First-principles data

When ZnCoRhTi (space group F-43m) is calculated with SevenNet-0 (machine-learned potential), the volume is 13.4 Å³ per atom.
When Al2IrMn2B2 (space group Cmmm) is calculated with DFT-PBEsol, the net magnetic moment is 0.14 μB per atom.
When ordered Cd0.5Zn0.5O (space group Pmmn) is calculated with DFT-r2SCAN, the calculated smallest direct gap is 0.519 eV.
When ZrHfMg2N4 (space group P2/m) is calculated with rev-vdW-DF2, the hole mass (harmonic mean over directions) is 0.496 m_e.
We ran DFT-r2SCAN on VMo3S7Se (space group P3m1) (remark: doubtful: it includes the strain energy of another functional's geometry) and found that its formation energy is -0.98 eV per atom.
When Rb2LiAuH6 (space group I4/mmm) is calculated with MACE-MPA-0 (machine-learned potential), the bulk modulus is 15 GPa.
We ran rSCAN on α-V2O5 (space group Pmmn) (under +1.5% shear between [001] and [010]) and found that its hole mass (harmonic mean over directions) is 2.512 m_e.
When ZnIn2GeO6 (space group R3) is calculated with DFT-HSE06, the volume is 11.2 Å³ per atom.
When C6H2Cl2O4 (space group P21/c) is calculated with HSE12s, the calculated smallest direct gap is 1.853 eV.
We ran revTPSS on Ta2PbO6 (space group P4/mmm) (remark: doubtful) and found that its hole mass (harmonic mean over directions) is 1.052 m_e.
We ran PET-OMat-S (machine-learned potential) on SnCd2Pb2Se5 (space group R-3m) (ordered R-3m structure with 0% unlike-atom pairs) and found that its volume is 27.0 Å³ per atom.
We ran DFT-HSE06 on Li2PbSnS2Se2 (space group P2) (P2 order with 44% unlike pairs) and found that its formation energy is -0.85 eV per atom.
When C14H30Cl2N4O8 (space group P1) (under an applied pressure of 3 GPa) is calculated with M05-2X, the calculated smallest direct gap is 9.043 eV.
When BC2V6 (space group R-3) (+0.5% biaxial strain in the (0001) plane) is calculated with SevenNet-0 (machine-learned potential), the energy relative to the unstrained cell is 0.380 meV/atom and the mean in-plane stress, positive in tension is 1.081 GPa.
We ran DFT-PBEsol on CrN (space group I4/mmm) (+2% (110) biaxial strain) and found that its density of states within about 0.4 eV of the Fermi level is 0.795 states/eV per atom, its largest spin moment on one atom is 2.157 μB, its energy relative to the unstrained cell is 11.96 meV/atom and its mean in-plane stress, positive in tension is 11.74 GPa. As measured, unstrained CrN (orthorhombic antiferromagnetic, Pnma) has an ordered moment of 2.36 μB (for Cr, neutron diffraction).
We ran HSE06+D3(BJ) on C6H18B3Cl6N3Ge3 (space group R3c) and found that its formation energy is -0.53 eV per atom.
When AlSi4Mo5 (space group P4/mmm) is calculated with DFT-PBEsol, the density of states within about 0.2 eV of the Fermi level is 1.131 states/eV per atom.
When NiFe2Mn (space group P4/mmm) (+0.8% (001) biaxial strain) is calculated with DFT-r2SCAN (remark: doubtful), the volume is 12.2 Å³ per atom.
When W13Ta3 (space group Amm2) (under uniaxial strain of +2% in the [010] direction) is calculated with EAM (force field), the volume is 16.3 Å³ per atom.
We ran DFT-HSE06 on AgLiSiSSe2 (space group P2_1) and found that its onset of strong absorption (10 per μm) is 3.479 eV, its reflectance at 589 nm is 17.24 %, its refractive index at 589 nm is 2.420, its extinction coefficient at 589 nm is 0.000, its refractive index at 193 nm is 2.486 and its extinction coefficient at 193 nm is 1.380.
We ran PET-OMat-S (machine-learned potential) on Ge3Si3N8 (space group R3) and found that its formation energy is -0.54 eV per atom.
When MoWNbTa (space group P4/nmm) is calculated with RPA@r2SCAN, the energy relative to the F-43m order is 5.318 meV/atom.
When CO2-I (under an applied pressure of 1.5 GPa) is calculated with HSE06+D3, the mean electron effective mass is 0.70 electron masses.
When InLi2ICl2 (space group I-42m) is calculated with AM05, the calculated band gap is 2.67 eV.
When CdHgSSe (space group I-4m2) is calculated with PET-OMat-S (machine-learned potential), the transverse speed of sound in a polycrystal is 1.588 km/s and the elastic Debye temperature is 174.2 K.
When Os2FeZrB2 (space group Cmmm) (spin-parallel state) is calculated with DFT (LDA), the volume is 11.8 Å³ per atom.
We ran DFT-r2SCAN on Ag2CuIn4 (space group C2/m) (at 2 GPa) and found that its longest distance from Cu to its first shell of neighbours is 2.692 Å and its change in volume is -2.723 %.
We ran r2SCAN+D3(BJ) on UCs2O4 (space group I4/mmm) and found that its volume is 20.4 Å³ per atom.
We ran DFT-PBEsol on PbCuSc (space group P-62m) (+0.8% (10-10) biaxial strain) and found that its density of states within about 0.2 eV of the Fermi level is 0.221 states/eV per atom, its energy relative to the unstrained cell is 1.036 meV/atom and its mean in-plane stress, positive in tension is 1.198 GPa.
When Co2MoTi3Si3 (space group Amm2) is calculated with MACE-MPA-0 (machine-learned potential), the formation energy is -0.75 eV per atom.
We ran GLLB-SC on SeO2Cl2 (space group Fdd2) (at 8 GPa) and found that its calculated band gap is 4.07 eV.
When Be2Zn5S7 (space group R3m) is calculated with PET-OMAD-S (machine-learned potential), the lowest optical phonon at the zone centre (negative if imaginary) is 40.47 cm⁻¹.